At the GGA-PBEsol level, BaAu₂ [P6/mmm] shows a DOS near E_F (about ±0.2 eV) of 0.325 states/eV per atom, an average electron speed at the Fermi level of 6.802 10⁵ m/s, a G_Hill of 18.05 GPa, a Hill Young's modulus E_H of 48.69 GPa, a C11 of 102.7 GPa and a C12 of 74.44 GPa. According to MACE-MPA-0+D3(BJ) (machine-learned potential), Lu₂S₃ [R3̄m] has a mean atomic volume of 24 Å³/atom. At the GGA-PBEsol level, Hf₃Cr₂C₂N₃ [I4mm] shows an enthalpy of formation of -1.0 eV atom⁻¹. At the GGA-PBEsol level, monoclinic Y₂O₃ (P = 10 GPa) shows a median optical transition energy of 9.069 eV. According to LDA (VWN), CrMn₂Co [Fm3̄m] (remark: doubtful) has a DOS near E_F (about ±0.2 eV) of 0.420 states/eV per atom, an average electron speed at the Fermi level of 2.924 10⁵ m/s, a spin polarization near the Fermi level of 39.34 % and a largest local magnetic moment (spin contribution) of 2.721 μB. According to GGA-PBEsol, NbFe₂Co₈ [C2/m] (shear strain of +3.6% between the [010] and [100] directions) has a magnetic moment of 1.3 μ_B/atom. In experiments on CO2 (solid, Pa-3) at ambient pressure, the refractive index is 1.41 (at 589 nm). At the MVS level, CO₂ [P4₂/mnm] (P = 2 GPa) shows a photon energy at which the absorption coefficient reaches 10 μm⁻¹ of 9.030 eV, a reflectance at 589 nm of 4.505 %, an index of refraction n for 589 nm light of 1.539, a k (589 nm) of 0.000, an index of refraction n for 193 nm light of 1.716 and a k (193 nm) of 0.000. According to PET-OMAD-S (machine-learned potential), TiSiGe [P2/c] (-3% biaxial strain in the (010) plane) has a strain energy per atom of 23.71 meV atom⁻¹ and an average in-plane stress (tensile positive) of -9.260 GPa. At the r²SCAN level, AgGe₂P₃ [Imm2] shows a DOS near E_F (about ±0.2 eV) of 0.073 states/eV per atom, a G_Hill of 39.20 GPa, a Hill Young's modulus E_H of 100.8 GPa, a ν_H of 0.286, a longitudinal acoustic velocity (polycrystalline average) of 5.341 km/s and a transverse elastic wave velocity in the polycrystal of 2.925 km/s. In the lab, Sr2La2NiW2O12 (R-3) at ambient pressure shows an ordered moment of 1.84 μB (for Ni, 1.7 K, neutron powder diffraction). At the r²SCAN level, Sr₂La₂NiW₂O₁₂ [R3̄m] (P = 20 GPa) shows a largest local magnetic moment (spin contribution) of 1.607 μB. According to HSE, Rh3GaGe2 [P6/mmm] (remark: doubtful: it includes the strain energy of another functional's geometry) has an enthalpy of formation of -0.7 eV atom⁻¹. According to r²SCAN, BeMg₃S₄ [P4̄3m] has a m_e* of 0.53 m_0. According to r²SCAN, BaNb₂O₆ [Pbcn] has a directional harmonic mean hole mass ⟨1/m_h*⟩⁻¹ of 2.894 m_0. According to HISS, Zr10CrW [P-1] (+1.6% biaxial strain in the (001) plane, other dimensions held) has a DOS near E_F (about ±0.4 eV) of 0.916 states/eV per atom. At the GGA-PBEsol level, Hf2In2C [R-3m] (remark: without LO-TO splitting) shows a highest phonon wavenumber at q = 0 (without LO–TO splitting) of 616 cm-1. At the r²SCAN level, K4Cu2AsSb [Amm2] (-2% uniaxial strain along [100]) shows a directional harmonic mean hole mass ⟨1/m_h*⟩⁻¹ of 1.705 m_0. According to MACE-MPA-0 (machine-learned potential), CsInBiH [P3m1] has a mean atomic volume of 34 Å³/atom. According to MS1, RbIBr₂ [R3̄m] (under uniaxial strain of +2.4% in the [0001] direction) has a mean atomic volume of 56 Å³/atom. At the rev-vdW-DF2 level, SeO [Ama2] shows a m_e* of 0.26 m_0. According to GGA-PBEsol, MgZn₄S₃Se₂ [I4̄m2] has a theoretical density of 4.248 g/cc, a mean NN distance of 2.376 Å, a cell length a of 3.898 Å, a lattice parameter c of 27.78 Å and an average distance from the Mg site to its 4 nearest neighbors of 2.533 Å. At the PBEsol+SOC level, RbLiRhF₆ [P312] shows a largest local magnetic moment (spin contribution) of 0.427 μB and a largest magnitude of the atomic orbital moment μ_L of 0.483 μB. At the LDA level, Ru₂Ni₃Al₃Si₂ [Amm2] (+3% isotropic strain within the (001) plane) shows a DOS near E_F (about ±0.2 eV) of 0.351 states/eV per atom. According to GGA-PBEsol, Ta₄FeIr₃ [I4/mmm] (at the lattice parameters of Hf₄FeIr₃) has a DOS near E_F (about ±0.2 eV) of 0.961 states/eV per atom, a spin polarization near the Fermi level of 2.85 % and a largest local magnetic moment (spin contribution) of 2.029 μB. At the PET-OMAD-S+D3(BJ) (machine-learned potential) level, GaAl5P4As2 [Cm] (-1% biaxial strain in the (001) plane) shows a mean atomic volume of 20 Å³/atom. At the r²SCAN level, Ba₂Rh₂Zn [R3̄m] shows a DOS near E_F (about ±0.2 eV) of 0.680 states/eV per atom. According to PET-OMat-S (machine-learned potential), PdAu5Ni4 [Cmmm] (remark: without LO-TO splitting) has a highest phonon wavenumber at q = 0 (without LO–TO splitting) of 218 cm-1. At the r²SCAN+D3(BJ)-ATM level, AuBiTe [C2/c] (+2.4% isotropic strain within the (001) plane) shows a calculated smallest valence-to-conduction band gap at the same k-point of 0.607 eV. At the PBEsol+SOC level, Pr2Zr2O5S2 [I4/mmm] shows a largest local magnetic moment (spin contribution) of 1.853 μB and a largest magnitude of the atomic orbital moment μ_L of 1.658 μB. In the lab, SnO (P4/nmm) at ambient pressure shows a smallest direct gap of 2.5 eV. According to r²SCAN+D3(BJ), SnO [Cmce] (P = 2 GPa) has a calculated smallest valence-to-conduction band gap at the same k-point of 1.911 eV. According to MACE-MPA-0 (machine-learned potential), Ba2FeF6 [I4/mmm] (remark: doubtful: it relaxed to a cell whose proportions differ from the given one's by over 8%) has a G_Hill of 16.77 GPa, a Hill Young's modulus E_H of 45.66 GPa, a C11 of 109.9 GPa, a C12 of 28.18 GPa, a C13 of 47.05 GPa and a C33 of 53.66 GPa. According to PET-OMAD-S (machine-learned potential), HgAl₄Sb₄Te [R3m] (remark: without LO-TO splitting) has a highest phonon wavenumber at q = 0 (without LO–TO splitting) of 326 cm-1. According to r²SCAN, NbNi2 [Fd-3m] (-1.6% biaxial strain in the (001) plane) has a mean atomic volume of 13 Å³/atom.